DFT results

crystal; symmetry; case; method; remark; result; experiment
ZrCoSi2; Pmn21; -; PET-OMat-S (machine-learned potential); without LO-TO splitting; top zone-centre optical mode 419 cm-1; -
B2 LaZn; -; (111)-plane biaxial strain: -3%; PBEsol; -; volume 24.1 Å3/atom; unstrained LaZn (Pm-3m): volume 26.37 Å³/atom (diffraction)